When Ba2SSe (space group R-3m) is calculated with PBEsol, the volume is 34 Å³/atom.
We ran DD-RSH-CAM on LiO (space group P4_2/mnm) and found that its calculated smallest direct gap is 9.159 eV. In experiments on LiO (P63/mmc), the optical gap is 3.0 eV (powder, 295 K, UV/Vis diffuse reflectance).
When La3Y2LuSe3S3 (space group Cm) is calculated with r2SCAN, the formation energy is -2.2 eV/atom.
We ran LDA on CSi3 (space group P-6m2) and found that its density of states within about 0.2 eV of the Fermi level is 0.183 states/eV per atom.